PbMo2O5(SeO3)2 (P-1): calculated and measured properties

### Volume
| source | value | notes |
|---|---|---|
| experiment | 14.79 Å³/atom | 200 K, diffraction |
| r2SCAN+rVV10 | 14.55 Å³/atom | calculated |
| HSE06 | 16.16 Å³/atom | calculated |